Simulation summary

At the GGA-PBE level, La2FeRhO6 (P2_1/c, no. 14) shows a net magnetization of 0.00 μB per atom.
When LiCaBO3 (Pbca) is measured, the volume is 10.30 Å³/atom (diffraction). At the RPBE level, LiCaBO3 (P6_3/m, no. 176) (compare: elements) shows a V_RPBE of 12.15 Å³/atom and a formation energy computed using the RPBE functional of -2.514 eV per atom.